Computed values

## GdScO3 in Pnma
revPBE results
remark: of the electrons alone, at long wavelengths
index of refraction (n): 2.22
birefringence: 0.0621
experimental value: GdScO3 (Pnma): refractive index 2.17 (film, ellipsometry at 400 nm)

## CaV2O6 in C2/m, no. 12
DFT (PBE) results
remark: it relaxed far from the starting structure; of the electrons alone, at long wavelengths
index of refraction (n): 1.93
birefringence: 0.310